Computed values

* beta-SnF2 in P2_12_12_1, no. 19: PBEsol (remark: without LO-TO splitting) highest optical phonon frequency at Γ 413 cm^-1
* Y6ScAlN8 in C2/m, no. 12: PET-MAD-S 1.6+D3(BJ) (machine-learned potential) (remark: without LO-TO splitting) highest optical phonon frequency at Γ 615 cm^-1
* ZrC in Fm-3m, on the lattice of TaC: PBE (remark: doubtful; without LO-TO splitting) highest optical phonon frequency at Γ 549 cm^-1
* 3R-TaS2: rev-vdW-DF2 (remark: without LO-TO splitting) highest optical phonon frequency at Γ 392 cm^-1 [expt.: TaS2 (2H, P63/mmc): highest zone-centre phonon = 400 cm⁻¹ (Raman spectroscopy)]
* GaAlP2 in Pmn21, +3% biaxial strain in the (001) plane: PBEsol (remark: without LO-TO splitting) highest optical phonon frequency at Γ 420 cm^-1
* WMo2 in Fmmm, +0.75% biaxial strain in the (001) plane: SevenNet-l3i5 (machine-learned potential) (remark: without LO-TO splitting) highest optical phonon frequency at Γ 217 cm^-1
* HfNbC2 in P4/mmm: vdW-DF (remark: without LO-TO splitting) highest optical phonon frequency at Γ 602 cm^-1
* AlB2-type TiB2 in P6/mmm, no. 191: MACE-MPA-0 (machine-learned potential) (remark: without LO-TO splitting) highest optical phonon frequency at Γ 860 cm^-1
* CsCl-type AlNi, biaxial ε∥ = +1.5%, (111) plane: PET-MAD-S 1.6 (machine-learned potential) (remark: without LO-TO splitting) highest optical phonon frequency at Γ 307 cm^-1
* cubic Cs3Sb, biaxial ε∥ = +1.6%, (110) plane: PBE (remark: without LO-TO splitting) highest optical phonon frequency at Γ 65 cm^-1
* PbZnTe2 in R-3m, no. 166: PET-OMAD-S (machine-learned potential) (remark: without LO-TO splitting) highest optical phonon frequency at Γ 120 cm^-1
* BaPbOS in R3m, no. 160: SevenNet-l3i5+D3(BJ) (machine-learned potential) (remark: without LO-TO splitting) highest optical phonon frequency at Γ 293 cm^-1
* MnRh2Lu in Fm-3m, no. 225: PET-OMat-S (machine-learned potential) (remark: without LO-TO splitting) highest optical phonon frequency at Γ 179 cm^-1
* MnCoPd3Cu3 in Pmm2, no. 25: SevenNet-l3i5 (machine-learned potential) (remark: without LO-TO splitting) highest optical phonon frequency at Γ 223 cm^-1
* Y6PbSn in P4/mmm, no. 123: PBE (remark: without LO-TO splitting) highest optical phonon frequency at Γ 160 cm^-1
* ZnHgS2 in P-4m2, no. 115, -0.75% uniaxial strain parallel to [100]: PBE (remark: without LO-TO splitting) highest optical phonon frequency at Γ 294 cm^-1